DFT results

Compound; Space group; System; Functional; Remark; Result; measured
PbSn2O3; P4/nmm; In substituting for Sn (site 2 of 2), 1 in 8; rev-vdW-DF2; -; substitution energy 0.59 eV; -
lanthanum ferrite (LaFeO3); #167; Cd_La, 25% Cd doping; DFT (r2SCAN); -; "density of states within about 0.4 eV of the Fermi level 0.289 states/eV per atom; spin polarisation near the Fermi level -27.07 %; net spin moment of the cell 16.62 μB; largest spin moment on one atom 3.653 μB"; -
Zn2CdSb2P4; #111; -; optB88-vdW; -; volume 25.7 Å³/atom; -
Zr2Ti3N5; #166; V_Ti^{0} (site 1 of 2), pure-element reservoirs, 40-atom supercell; PET-MAD-S 1.6 (machine-learned potential); -; formation energy 3.54 eV; -
Al2Ga2NAs3; #5; -; DFT (r2SCAN); -; electron effective mass 0.11 m_e; -
CsLaS2; #166; -; hybrid DFT (HSE06); -; "calculated widest gap near the Fermi level 3.464 eV; calculated gap between filled and empty levels 3.464 eV"; -
Ti4CN3; #123; B_N (site 2 of 2), 1 of 12 replaced; MACE-MPA-0 (machine-learned potential); -; substitution energy 2.59 eV; -
SnSi4C3Ge2; Cm; Ga substituting for Si (site 4 of 4), 1 in 12; GFN1-xTB (tight binding); -; density of states within about 0.4 eV of the Fermi level 0.129 states/eV per atom; -
TiVSi4(110) surface; #22; 4.0 Å slab; WC; -; density of states within about 0.2 eV of the Fermi level 0.668 states/eV per atom; -
Mg2Cd2STe3; #25; In_Cd (next to 4 Te), 1 of 8 replaced; DFT (r2SCAN); doubtful; substitution energy 1.06 eV; -
WCrSi4; Cmmm; -; SevenNet-0 (machine-learned potential); -; "shear modulus (Hill average) 75.91 GPa; Young's modulus (Hill average) 204.4 GPa; Poisson's ratio (Hill average) 0.346; longitudinal speed of sound in a polycrystal 6.559 km/s; transverse speed of sound in a polycrystal 3.181 km/s; elastic Debye temperature 454.4 K"; -
Ti3Pt2Pd3Si8; #6; Pt_Pd^{0} (6-fold site), pure-element reservoirs, 32-atom supercell; PET-MAD-S 1.6 (machine-learned potential); -; formation energy -0.39 eV; -
zinc-blende magnesium selenide(110) surface; #216; 6.3 Å slab; PBE+D3(BJ)+SOC; doubtful: it includes the strain energy of another functional's geometry; surface energy 0.66 J/m2; -
LaLuO3; -; (11-20) film, about 8 Å thick (on the ordered crystal's own axes), with Y for the outermost La; PBE0@PBE; -; calculated smallest direct gap 5.180 eV; -
B4N3P; #8; O_N (site 2 of 3), 1 of 12 replaced; DFT (PBE); -; "lattice constant a 9.026 Å; lattice constant b 2.730 Å; lattice constant c 4.905 Å; mean distance from the doped site to its 4 nearest neighbours 1.783 Å; change in volume per atom 1.228 %"; -
Hf2TiNbN4; #31; -; DFT (PBE); -; density of states within about 0.4 eV of the Fermi level 0.363 states/eV per atom; -
NiCu(100) surface; #12; 12.1 Å slab; DFT (PBEsol); -; "density of states within about 0.2 eV of the Fermi level 1.135 states/eV per atom; spin polarisation near the Fermi level -58.79 %; largest spin moment on one atom 0.430 μB"; -
rock-salt ScP; Fm-3m; (001) surface, 10.5 Å film; vdW-DF-cx; doubtful: it includes the strain energy of another functional's geometry; surface energy 1.06 J/m2; -
MnFe2Co; #74; -; MEAM (force field); -; elastic Debye temperature 436.9 K; -
Li2HfMoO6; #146; -; DFT (PBE); -; "lattice constant a 5.204 Å; lattice constant c 13.93 Å"; -
Zr2SnGeO8; #121; -; DFT (PBE); -; "density 6.170 g/cm³; mean distance to the nearest neighbour 1.964 Å; lattice constant a 5.047 Å; lattice constant c 10.60 Å; mean distance from Zr to its 4 nearest neighbours 2.057 Å; mean distance from Sn to its 4 nearest neighbours 2.201 Å"; -
aluminum nitride (AlN); #187; -; DFT (LDA); doubtful: it relaxed to a cell whose proportions differ from the given one's by over 8%; volume 11.1 Å³/atom; AlN (P63mc): volume = 10.43 Å³/atom (diffraction)
molybdenum diphosphide (MoP2); #36; (100)-oriented surface, 9.4 Å slab; SevenNet-l3i5 (machine-learned potential); -; surface energy 1.58 J/m2; -
Ga2Cu; #225; -; MACE-MPA-0 (machine-learned potential); -; volume 16.7 Å³/atom; Ga2Cu (P4/mmm): volume = 15.59 Å³/atom (diffraction)
BaFe2P2O8(100) surface; #2; 12.1 Å slab; vdW-DF-C09; -; ionization potential 4.59 eV; -
GaAl6SiAs8; #1; near configuration; r²SCAN+rVV10; doubtful: it includes the strain energy of another functional's geometry; interaction energy of the pair (negative for attraction) -0.062 eV; -
rock-salt NaF; Fm-3m; -; DFT (PBEsol); -; "shear modulus (Hill average) 32.26 GPa; Young's modulus (Hill average) 79.66 GPa; elastic constant C11 105.9 GPa; elastic constant C12 22.09 GPa; elastic constant C44 27.06 GPa; Poisson's ratio (Hill average) 0.235"; shear modulus = 31.2 GPa (isotropic average of measured elastic constants), Young's modulus = 79.01 GPa (single crystal), C11 = 96.3 GPa (300 K), C12 = 24.3 GPa (villiaumite, single crystal, 298 K), C44 = 28 GPa (villiaumite, single crystal, 298 K), Poisson's ratio = 0.24 (single crystal, 300 K, isotropic average of handbook single-crystal elastic constants)
InN; -; (110) film, about 11 Å thick, with Sc for the outermost In; LAK; -; ionization potential 3.72 eV; -
La4N3HF2; #6; -; PET-MAD-S 1.6 (machine-learned potential); -; volume 17.3 Å³/atom; -
WS2; -; sheet; hybrid DFT (HSE06); -; "calculated widest gap near the Fermi level 2.635 eV; calculated gap between filled and empty levels 2.635 eV"; -
Tl2Te5; I4/m; -; DFT (PBEsol); -; "shear modulus (Hill average) 10.82 GPa; Young's modulus (Hill average) 27.39 GPa; elastic constant C11 39.78 GPa; elastic constant C12 6.34 GPa; elastic constant C13 9.58 GPa; elastic constant C33 45.25 GPa"; -
KF; Fm-3m; -; PBE+D3(BJ); -; volume 19.1 Å³/atom; volume = 19.11 Å³/atom (diffraction)